Computed values

Calculations on La4O4SSe (P2/m, monoclinic) (+1.2% equibiaxial strain in (001)) with SevenNet-0 (machine-learned potential) yield an average volume per atom of 20.7 Å3/atom.

Calculations on Ge5C3 (P-43m) (+2% uniaxial strain along [001]) with PBE yield an average volume per atom of 15.0 Å3/atom.

With PBE+D3(BJ), we obtain for HfSSe (P2/m, monoclinic) (+1% uniaxial deformation along [001]) an average volume per atom of 23.1 Å3/atom.

With optB88-vdW, we obtain for MoReS2Se2 (P3m1) (at 1.5 GPa) an average volume per atom of 18.8 Å3/atom.

Calculations on GaAl2As3 (P3m1) (-1.6% uniaxial strain along [1-100]) with MS2 yield an average volume per atom of 22.8 Å3/atom.

With PBE, we obtain for Ru3Cu (Pmm2) an average volume per atom of 13.5 Å3/atom.

With PBE, we obtain for ZrNi3C4 (P63/m) an average volume per atom of 9.3 Å3/atom.

When CdV2O6 (C2/m) at ambient pressure is measured, the volume is 12.01 Å³/atom (diffraction). With MACE-MPA-0 (machine-learned potential), we obtain for CdV2O6 (Fm-3m) (at 20 GPa) an average volume per atom of 10.8 Å3/atom.

Experiment gives Ti2O3 (R-3c) a volume of 10.53 Å³/atom (diffraction). Calculations on Ti2O3 (R-3m, rhombohedral) with PET-MAD-S 1.6 (machine-learned potential) yield an average volume per atom of 23.8 Å3/atom.

With PBEsol, we obtain for RuCo2NiSi8 (P4/mmm, tetragonal) (P = 2 GPa) an average volume per atom of 13.0 Å3/atom.

With PET-OMAD-S (machine-learned potential), we obtain for Ta2HfSi6 (C222, orthorhombic) an average volume per atom of 14.8 Å3/atom.

Experiment gives SiC (R3m) a volume of 10.33 Å³/atom (diffraction). With CHGNet 0.3.0 (machine-learned potential), we obtain for 4H-SiC an average volume per atom of 10.5 Å3/atom.

Calculations on Si6GeSn5 (P3m1, trigonal) (-2% equibiaxial strain in (0001)) with PBE yield an average volume per atom of 26.0 Å3/atom.

In experiments on unstrained LuBa2Cu3O6 (P4/mmm), the volume is 14.55 Å³/atom (diffraction). Calculations on LuBa2Cu3O6 (P4/mmm) (-1.6% biaxial strain in the (001) plane) with PBEsol yield an average volume per atom of 14.0 Å3/atom.

With MACE-MPA-0 (machine-learned potential), we obtain for Ni4Ag3In3 (P2/m, monoclinic) (+0.75% equibiaxial strain in (100)) an average volume per atom of 17.6 Å3/atom.

With LDA, we obtain for ordered Ta0.5Nb0.5Se4 (P422, tetragonal) an average volume per atom of 22.1 Å3/atom.

Calculations on CoNiSi4 (C2/m, monoclinic) with LDA yield an average volume per atom of 12.4 Å3/atom.

With r2SCAN, we obtain for AlB2-type NbB2 an average volume per atom of 9.2 Å3/atom.

Calculations on Sr2BiTaO6 (Pmm2, orthorhombic) (P = 2 GPa) with LDA yield an average volume per atom of 15.7 Å3/atom.

With LDA, we obtain for ordered Ga0.5Al1.5O3 (R3, rhombohedral) an average volume per atom of 8.6 Å3/atom.

As measured, GeTe (Fm-3m) has a volume of 26.81 Å³/atom (diffraction). Calculations on cubic GeTe (Fm-3m) with PBEsol yield an average volume per atom of 25.8 Å3/atom.

Calculations on ordered Ga1.5Al0.5O3 (Cm, monoclinic) with PET-MAD-S 1.6 (machine-learned potential) yield an average volume per atom of 10.3 Å3/atom.

With PBE, we obtain for In7Ga (Cmmm) (+0.75% uniaxial strain along [100]) an average volume per atom of 26.5 Å3/atom.

Measurements on PtGa2 (Fm-3m) find a volume of 17.21 Å³/atom (diffraction). Calculations on fluorite-type PtGa2 (Fm-3m) with PBEsol yield an average volume per atom of 17.3 Å3/atom.

With EAM (force field), we obtain for Ti2CoCu (P4/mmm) (+1% biaxial strain in the (100) plane) an average volume per atom of 14.5 Å3/atom.

Calculations on ordered Cd0.5Zn0.5O (Cm, monoclinic) (+2% equibiaxial strain in (001)) with PET-MAD-S 1.6 (machine-learned potential) yield an average volume per atom of 13.9 Å3/atom.

As measured, unstrained CoCl2 (R-3m) has a volume of 21.09 Å³/atom (diffraction). With vdW-DF-cx, we obtain for CdCl2-type CoCl2 (R-3m, rhombohedral) (+1.6% uniaxial deformation along [11-20]) an average volume per atom of 19.0 Å3/atom.

With PBEsol, we obtain for CsMgBr3 (P6_3/mmc, hexagonal) an average volume per atom of 32.0 Å3/atom.

Calculations on HfSi3C4 (P3m1, trigonal) (P = 3 GPa) with PBEsol yield an average volume per atom of 11.5 Å3/atom.

Calculations on ordered SnCd0.5Zn0.5O2 (P4/mmm, tetragonal) with PBE yield an average volume per atom of 14.4 Å3/atom.

Calculations on MgSnAs2 (Ima2, orthorhombic) with MACE-MPA-0 (machine-learned potential) yield an average volume per atom of 35.4 Å3/atom.

Experimentally, unstrained Rh5B4 (P63/mmc) has a volume of 10.72 Å³/atom (diffraction). With PBEsol, we obtain for Rh5B4 (P63/mmc) (-1% uniaxial strain along [11-20]) an average volume per atom of 10.6 Å3/atom.